When Cd3In2GeO8 [Cm] (-1% uniaxial strain along [100]) is calculated with DFT (LDA), the cell volume per atom is 13.1 Å³ per atom.
When moganite (silicon(IV) oxide) is calculated with rigid-ion Morse (force field) (remark: doubtful), the cell volume per atom is 12.1 Å³ per atom. Experimentally, it has a volume of 12.67 Å³/atom (298 K, diffraction).